Simulation summary

Task: estimate the DFT-PBE result for FeSi-type RuSi [P213].
Answer: computed band gap 0.21 eV
Experiment gives it a band gap of 0.31 eV (activated resistivity).

Q: What does revTPSS give for cubic Ba2ZrTiO6 [Fm-3m]?
A: The formation energy is -3.23 eV/atom.

Q: What does DFT-PBEsol give for tetragonal SrCaGa2H2F8 [I4/mmm] (biaxial ε∥ = -1%, (100) plane)?
A: The volume is 13.1 Å³/atom.

Task: estimate the LAK result for rutile germanium dioxide [P4_2/mnm] (biaxial ε∥ = -1%, (001) plane).
Answer: electron effective mass 0.25 m_e

Q: What does PET-OMat-S (machine-learned potential) give for Ni3Pd [Cmmm] (at 8 GPa)?
A: The volume is 11.7 Å³/atom.

Q: What does DFT-PBE give for Mg5S3Se2 [R3m]?
A: The density is 2.543 g/cm³, the mean distance to the nearest neighbour is 2.489 Å, the lattice constant a is 4.107 Å, the lattice constant c is 50.39 Å and the mean distance from the Mg site to its 4 nearest neighbours is 2.517 Å.

Q: What does DFT-PBE give for tetragonal TiZrSi2O8 [I-4m2] (using the HfZrSi2O8 cell parameters)?
A: The mean distance to the nearest neighbour is 1.733 Å and the mean distance from the Ti site to its 8 nearest neighbours is 2.175 Å.

Task: estimate the DFT (LDA) result for orthorhombic SrCaAsI [Pmm2].
Answer: volume 41.2 Å³/atom